crystal  symmetry  system  method  remark  result  measured
CrTaO4 (chromium tantalum oxide)  P2/c  -  r2SCAN+U  -  elastic constant (C11) 301 GPa; elastic constant (C12) 187 GPa; elastic constant (C13) 168 GPa; elastic constant (C22) 351 GPa; elastic constant (C23) 141 GPa; elastic constant (C33) 398 GPa  -
Ca-Pd-Bi compound CaPdBi2  Cmcm  -  r2SCAN+rVV10  -  unscreened plasma energy of free electrons 4.29 eV; least unscreened plasma energy over polarisations 3.14 eV; lowest plasmon 12.09 eV; plasmonic quality −ε1/ε2 at 633 nm 0.10; sunlight absorbed by an opaque piece 42 %; daylight through a 10 nm film 29 %  -
Y-Ni-Ir compound Y5NiIr4  P4/mmm  -  r2SCAN  -  volume 20 Å³/atom  -
La-Hf-Pd compound La2HfPd9  P4/mmm  -  r2SCAN  -  plasma frequency 3.80 eV; rms Fermi velocity 6.52 ×10⁵ m/s; resistivity times mean free path 24.8 ×10⁻¹⁶ Ω m²; lowest plasma frequency 3.76 eV; highest plasma frequency 3.87 eV; resistivity times mean free path along best axis 23.3 ×10⁻¹⁶ Ω m²  -
SrCu6As4 (strontium copper arsenide)  I4/mmm  -  r2SCAN  -  colour CIELAB (L*) 67; colour CIELAB (a*) 8; colour CIELAB (b*) 1; colour CIELAB (C*) 8  -
Sr-Pd-Ag compound Sr5Pd2Ag2  Cmce  -  r2SCAN  -  electrons per atom (filled shells, Pd 4d) 9.7; band centre from the Fermi level (filled shells, Pd 4d) -2.66 eV; electrons per atom (filled shells, Ag 4d) 9.9; band centre from the Fermi level (filled shells, Ag 4d) -5.06 eV  -
Ta-Ni-Zn compound TaNi4Zn3  P4/mmm  -  r2SCAN  -  interband ε2 (3 eV) 9.4; interband ε2 (5 eV) 9.5  -
AgGeSe4Sn2  P2/m  -  r2SCAN  -  volume 24 Å³/atom  -
Sc10Sn3Sb3  P-62m  119Sn Mössbauer spectrum  r2SCAN  -  isomer shift against CaSnO3 or SnO2 (Sn) 1.78 mm/s; quadrupole splitting (Sn) -0.94 mm/s; field gradient Vzz (Sn) 11.1 ×10²¹ V/m²; field gradient's asymmetry (Sn) 0.31  -
CaFeLaO6Sn  Pc  -  r2SCAN+U  -  bulk modulus 171 GPa  -
Al2VF9 (aluminum vanadium fluoride)  P-3m1  -  r2SCAN+U shifted to the HSE06 gap  -  onset of direct absorption at 1 per μm 3.75 eV; calculated onset above band gap 0.17 eV; onset of direct absorption at 10 per μm 7.23 eV; direct absorption at 589 nm 0.00 per μm; efficiency of an ideal solar cell 0.5 μm thick by direct absorption 0.3 %  -
ordered Sr0.5Ca0.5MgAg2  R-3m  -  r2SCAN  metallic, and in good metals electrons carry most of the heat  bulk over shear modulus 2.09; longitudinal sound speed 3.42 km/s; transverse sound speed 1.85 km/s; mean sound speed 2.07 km/s; Debye temperature 211 K; minimum lattice thermal conductivity 0.47 W/(m K)  -
MgZrPd2Zn2  P-3m1  -  r2SCAN  -  interband ε2 (0.5 eV) 79; interband ε2 (0.75 eV) 39; interband ε2 (1 eV) 27; interband ε2 (1.25 eV) 23; interband ε2 (1.5 eV) 19; interband ε2 (2 eV) 14  -
Na3In3SnS8  R-3m  -  r2SCAN  -  quadrupole coupling size (In) 30.1 MHz; highest NQR line (In) 4.95 MHz; field gradient Vzz (Sn) 1.11 ×10²¹ V/m²; field gradient's asymmetry (Sn) 0.00  -
Pd3Bi2Sb  Cmcm  -  r2SCAN  -  interband ε2 (3 eV) 9.1; interband ε2 (5 eV) 5.5  -
ZrMnNiSi2 (zirconium manganese nickel silicide)  I-4m2  -  r2SCAN  -  states at the Fermi level per eV per atom of its element (Zr 4d) 0.80; states at the Fermi level per eV per atom of its element (Mn 3d) 0.88; states at the Fermi level per eV per atom of its element (Ni 3d) 0.60; states at the Fermi level per eV per atom of its element (Si 3p) 0.15  -
Cl8H5N6O2P5  P-1  -  r2SCAN+rVV10 shifted to the HSE06 gap  -  onset of direct absorption at 1 per μm 6.12 eV; calculated onset above band gap 0.57 eV; onset of direct absorption at 10 per μm 7.05 eV; direct absorption at 589 nm 0.00 per μm; efficiency of an ideal solar cell 0.5 μm thick by direct absorption 0.0 %  -
Cl2H12Sr7  P-6  -  r2SCAN  -  electrons per atom (filled shells, H 1s) 1.6; band centre from the valence band top (filled shells, H 1s) -0.87 eV; electrons per atom (filled shells, Cl 3p) 5.8; band centre from the valence band top (filled shells, Cl 3p) -3.23 eV  -
Li2PbTcCl8 (lithium lead technetium chloride)  P-1  -  r2SCAN+rVV10  -  band centre from the valence band top (filled shells, Cl 3p) -2.15 eV  -
TiNbB4 (titanium niobium boride)  Immm  -  r2SCAN  -  colour CIELAB (L*) 77; colour CIELAB (a*) 5; colour CIELAB (b*) 5; colour CIELAB (C*) 7  -
Na3PaPu2N6  C2/m  -  r2SCAN  -  electron density of states mass 4.5 m_e; effective density of conduction states at 300 K 2.4e+20 per cm³; distance to the next conduction band of its spin 0.38 eV; hole mass 1.7 m_e; hole density of states mass 7.3 m_e; effective density of valence states at 300 K 4.9e+20 per cm³  -
Rh4Pt3Zn  C2/m  -  r2SCAN  -  electrons per atom (filled shells, Rh 4d) 8.3; band centre from the Fermi level (filled shells, Rh 4d) -2.71 eV; electrons per atom (filled shells, Pt 5d) 8.9; band centre from the Fermi level (filled shells, Pt 5d) -3.80 eV; electrons per atom (filled shells, Zn 3d) 10; band centre from the Fermi level (filled shells, Zn 3d) -7.22 eV  -
La4Ni3O8  I4/mmm  -  r2SCAN  -  Neel temperature 300 K; mean field temperature 727 K; Curie Weiss temperature 141 K; magnon bandwidth 504 meV; fastest magnon speed 54 km/s; slowest magnon speed 0.93 km/s  Néel temperature = 105 K (from the heat capacity)
Ca2ICl3  C2/m  -  r2SCAN+rVV10 shifted to the HSE06 gap  -  refractive index at long wavelengths 1.74; electronic permittivity 3.04; refractive index at 589 nm 1.77; birefringence at long wavelengths 0.033; birefringence at 589 nm 0.036; Abbe number 35  -